Calculations on PtGe2Si21O48 (No. 5) with r2SCAN meta-GGA yield a volume of 13.1 Å³/atom. With r2SCAN meta-GGA, we obtain for Hf2Ir (No. 62) a volume of 19.9 Å³/atom. Calculations on ZrNi2Si3 (No. 139) with r2SCAN meta-GGA yield a volume of 13.9 Å³/atom. With r2SCAN+U, we obtain for Ba2FeUO6 (No. 139) a volume of 15.0 Å³/atom. Experiment gives Ba2FeUO6 (Fm-3m) a volume of 14.61 Å³/atom (diffraction). With r2SCAN meta-GGA, we obtain for Pd5Se (No. 12) a volume of 15.4 Å³/atom. With r2SCAN meta-GGA, we obtain for La3N2 (No. 166) a volume of 23.1 Å³/atom. With r2SCANh, we obtain for PbHg15Cd16O32 (No. 12) a volume of 15.2 Å³/atom. Calculations on NaCaPd2Si (No. 5) with r2SCAN meta-GGA yield a volume of 20.6 Å³/atom.